Calculations on W3MoSe8 (Pmm2) (+1.5% biaxial strain in the (010) plane) with HSE06@PBE yield a calculated minimum direct band gap of 1.579 eV.
Calculations on zinc-blende GeC (F-43m) with GFN1-xTB (tight binding) yield a calculated minimum direct band gap of 3.019 eV.
Calculations on ordered AlAs0.5Sb0.5 (P-4m2, No. 115) (+2% biaxial strain in the (001) plane) with PW91+SOC yield a calculated minimum direct band gap of 0.523 eV.
In experiments on Cu2Se (α, Fm-3m), the band gap is 1.25 eV. Calculations on cuprous selenide (Cu2Se) (Pn-3m, No. 224) with HSE06 yield a calculated minimum direct band gap of 2.989 eV.
With vdW-DF-cx, we obtain for PdPtSe4O10 (P-1) (+2.4% uniaxial strain along [001]) a calculated minimum direct band gap of 0.702 eV.
With PBE, we obtain for HfZr2SiO8 (Pmm2, No. 25) (on the lattice of HfZr2TiO8) a calculated minimum direct band gap of 1.315 eV.
Calculations on ordered Zr0.25Hf0.5Ti0.25S2 (C222, No. 21) (+1% uniaxial strain along [001]) with PBE yield a calculated minimum direct band gap of 0.180 eV.
Calculations on Pb2Bi2Se5 (P-3m1, No. 164) (+1% biaxial strain in the (0001) plane) with HSE06@PBE yield a calculated minimum direct band gap of 0.759 eV.
In experiments on unstrained CdS (zincblende, F-43m), the band gap is 2.4 eV (300 K, direct). Calculations on zinc-blende cadmium(II) sulfide (-2% biaxial strain in the (001) plane) with HSE06 yield a calculated minimum direct band gap of 2.183 eV.
With mBJ, we obtain for ordered K0.5Li0.5TaO3 (R3, No. 146) a calculated minimum direct band gap of 4.175 eV.
With GFN1-xTB (tight binding), we obtain for wurtzite Si0.5Ge0.5 (+1.2% biaxial strain in the (0001) plane) a calculated minimum direct band gap of 0.781 eV.
Calculations on MgCd2STe2 (Imm2, No. 44) (+3% biaxial strain in the (100) plane, other dimensions held) with HSE06@PBE yield a calculated minimum direct band gap of 1.287 eV.
With PBE0@PBE, we obtain for ordered Ge0.75Si0.25O2 (Cmmm, No. 65) a calculated minimum direct band gap of 4.481 eV.
With PBE, we obtain for GeSi7C8 (P3m1) a calculated minimum direct band gap of 3.323 eV.
With revPBE+D3(BJ), we obtain for Mg4As2Te (P-6m2) a calculated minimum direct band gap of 1.084 eV.
As measured, unstrained W0.5Mo0.5Se2 (alloy, P63/mmc) has a smallest direct gap of 1.6 eV (80 K, reflectance). With AM05, we obtain for ordered W0.5Mo0.5Se2 (Pmmn, No. 59) (-4.5% uniaxial strain along [001], other dimensions held) a calculated minimum direct band gap of 0.901 eV.